Computed values

| Crystal | Symmetry | System | Functional | Remark | Result | observed |
|---|---|---|---|---|---|---|
| wolframite InTaO4 | - | - | RS-DDH | - | computed widest gap in the density of states around EF 5.848 eV; computed occupied-unoccupied gap 5.848 eV | - |
| ZrTi2O6 | C2 | neutral O vacancy (site 2 of 3), 36-atom cell | evGW@r²SCAN | doubtful | computed widest gap in the density of states around EF 4.476 eV | - |
| IrTe6Br3 | R-3c | - | HSE06 | - | computed widest gap in the density of states around EF 1.671 eV; computed occupied-unoccupied gap 1.671 eV | - |
| Cl3 I1 N1 V1 | - | freestanding sheet | HISS | - | computed widest gap in the density of states around EF 3.141 eV; computed occupied-unoccupied gap 3.141 eV | - |
| Mo1 N3 Y1 | Ama2 | neutral Y interstitial, cell size N_atoms = 30 | r²SCAN | - | computed widest gap in the density of states around EF 0.955 eV; computed occupied-unoccupied gap 0.000 eV | - |
| α-Ga2O3 | R-3c | Ir substituting for Ga, 1 in 16 | GW (G₀W₀@r²SCAN) | doubtful | computed widest gap in the density of states around EF 2.863 eV | undoped Ga2O3 (α, corundum, R-3c): band gap = 5.1 eV |
| Cs1 K1 Sn1 Zn1 | P21/m | Ba-for-Cs substitution, 1 out of 8 | PBEsol | - | computed widest gap in the density of states around EF 0.249 eV; computed occupied-unoccupied gap 0.000 eV | - |
| Ba2NCl | R-3m | Te substituting for Cl, 1 in 7 | r²SCAN+D3(BJ) | - | computed widest gap in the density of states around EF 1.242 eV; computed occupied-unoccupied gap 0.000 eV | - |
| Mg1 O4 Sn1 Zn1 | Imma | - | HSE06 | - | computed widest gap in the density of states around EF 3.287 eV; computed occupied-unoccupied gap 3.287 eV | - |
| tetragonal SiS2 | - | In-for-Si substitution, 1 out of 16 | HSE06 | doubtful: the k-mesh, or the interpolation on it, may be too coarse | computed widest gap in the density of states around EF 3.839 eV | - |
| Cu1 In1 S5 Zn3 | P1 | Mg-for-Zn substitution (site 6 of 6), 1 out of 12 | DD-r²SCANH | - | computed widest gap in the density of states around EF 2.566 eV; computed occupied-unoccupied gap 2.566 eV | - |
| Ca3 Li1 O6 Sb1 | R-3c | Sn-for-Sb substitution, 1 out of 4 | DD-RSH-CAM | - | computed widest gap in the density of states around EF 5.469 eV; computed occupied-unoccupied gap 1.504 eV; cell spin magnetic moment 1 Bohr magnetons; largest single-site spin moment (m_max) 0.184 Bohr magnetons | - |
| Ge1 Na2 O5 Ti1 | P4/nmm | neutral vacant O site (1-fold site), cell size N_atoms = 36 | LDA | - | computed widest gap in the density of states around EF 2.385 eV; computed occupied-unoccupied gap 0.668 eV | - |
| P1 Se3 Sn1 | P21/c | - | HSE06 | - | computed widest gap in the density of states around EF 2.376 eV; computed occupied-unoccupied gap 2.376 eV | band gap = 1.73 eV (single crystal) |
| Sr2SnO4 | P42/ncm | - | sX-LDA | - | computed widest gap in the density of states around EF 4.429 eV; computed occupied-unoccupied gap 4.429 eV | Sr2SnO4 (Cmce): optical gap = 4.6 eV (roughly, at an unstated temperature, by optical absorption) |
| Bi2Se3O10 | C2/c | Al substituting for Se (3-fold site), 1 in 6 | DD-RSH-CAM | - | computed widest gap in the density of states around EF 3.474 eV; computed occupied-unoccupied gap 2.638 eV; cell spin magnetic moment 1 Bohr magnetons; largest single-site spin moment (m_max) 0.379 Bohr magnetons | - |
| Ge5 Si8 Sn1 | Cm | neutral vacant Si site (site 4 of 8), cell size N_atoms = 42 | HSE06 | - | computed widest gap in the density of states around EF 0.227 eV; computed occupied-unoccupied gap 0.000 eV; cell spin magnetic moment 0.001 Bohr magnetons; largest single-site spin moment (m_max) 0.045 Bohr magnetons | - |
| CuSO4 | Pnma | neutral Cu vacancy, 48-atom cell | r²SCAN+D3(BJ)-ATM | not the ground state; doubtful: the result may have an error that comes from the set-up or the analysis | computed widest gap in the density of states around EF 0.353 eV | - |
| Hf1 K2 O6 Po1 | Fm-3m | Zr-for-Hf substitution, 1 out of 4 | DD-r²SCANH | doubtful | computed widest gap in the density of states around EF 2.845 eV | - |
| VIn2AlO6 | R3 | - | HISS | - | computed widest gap in the density of states around EF 3.794 eV; computed occupied-unoccupied gap 3.794 eV; largest single-site spin moment (m_max) 1.666 Bohr magnetons | - |
| Ba2 Br1 P7 | P21/m | - | DD-r²SCANH | - | computed widest gap in the density of states around EF 2.685 eV; computed occupied-unoccupied gap 2.685 eV | - |
| Cu1 N2 P1 | I-42d | Se-for-N substitution, 1 out of 20 | r²SCAN | doubtful: the cell isn't fully relaxed | computed widest gap in the density of states around EF 0.810 eV; computed occupied-unoccupied gap 0.293 eV | - |
| delafossite CuInO2 | R-3m | - | LDA | - | computed widest gap in the density of states around EF 0.402 eV; computed occupied-unoccupied gap 0.402 eV | - |
| cooperite (PtS) | - | - | WC | - | computed widest gap in the density of states around EF 0.406 eV; computed occupied-unoccupied gap 0.406 eV | band gap = 0.64 eV (tetragonal, B17, polycrystal, thermal gap, p-type) |
| ordered Cd0.25Zn0.75Te | P-4m2 | neutral Zn antisite on the Cd site, cell size N_atoms = 32 | PBEsol | - | computed widest gap in the density of states around EF 1.001 eV; computed occupied-unoccupied gap 1.001 eV | - |
| Cu2 K3 Na1 P2 | Pm | Rb-for-K substitution (site 2 of 3), 1 out of 12 | HSE06 | - | computed widest gap in the density of states around EF 1.667 eV; computed occupied-unoccupied gap 1.667 eV | - |
| Cd1 Pb3 Sn3 Te7 | P1 | - | B3PW91 | - | computed widest gap in the density of states around EF 1.023 eV; computed occupied-unoccupied gap 1.023 eV | - |
| Al2 In5 Sb7 | P1 | Mg-for-In substitution (site 1 of 3), 1 out of 10 | HSE06 | - | computed widest gap in the density of states around EF 0.813 eV; computed occupied-unoccupied gap 0.000 eV | - |
| α-CuI2O6 | - | - | HSE06 | doubtful | computed widest gap in the density of states around EF 3.517 eV | - |
| Sb2 Se2 Te1 | R-3m | As-for-Sb substitution, 1 out of 14 | GW (G₀W₀@r²SCAN) | - | computed widest gap in the density of states around EF 0.802 eV; computed occupied-unoccupied gap 0.802 eV | - |
| F6 Li2 Ti1 | P-31m | neutral vacant Li site, cell size N_atoms = 27 | HSE06 | - | computed widest gap in the density of states around EF 5.862 eV; computed occupied-unoccupied gap 0.000 eV; cell spin magnetic moment 1 Bohr magnetons; largest single-site spin moment (m_max) 0.167 Bohr magnetons | - |
| Li5 N4 Re1 | Pmmn | - | GW (G₀W₀@r²SCAN) | - | computed widest gap in the density of states around EF 4.667 eV; computed occupied-unoccupied gap 4.667 eV | - |